[r2SCAN] ε-Fe2N-type W₂C: shear modulus G = 175 GPa, elastic modulus (E) = 451 GPa; vs measured: Young's modulus = 444 GPa (polycrystal, extrapolated to zero porosity from the density dependence)
[r2SCAN] NdNi₄In(110) surface (F-43m, No. 216), spin-unpolarized: workfunction = 3.92 eV
[DD-r2SCANH with spin-orbit coupling] Zn₃BeTe₄ (Pmn2₁, No. 31): computed energy band gap = 2.62 eV
[r2SCAN] Hf3N4 (Cmcm), (130) surface: surface energy σ = 1.80 J m⁻²
[r2SCAN] BaMg₂Si₂O₇ (C2/c, No. 15): shear modulus G = 43 GPa, elastic modulus (E) = 106 GPa
[r2SCAN] Li21Pd16H21 (I4/mmm): V/N = 9.7 Å³ per atom
[r2SCAN] Hf3Zr3Os4Hg3H (Imm2), no spin: density = 14.27 g/cm3, E_coh = 5.60 eV/atom, total DOS at the Fermi energy = 0.386 per eV per atom
[r2SCAN] TaPt3 (Pmmn): ΔE_f = -0.76 eV/atom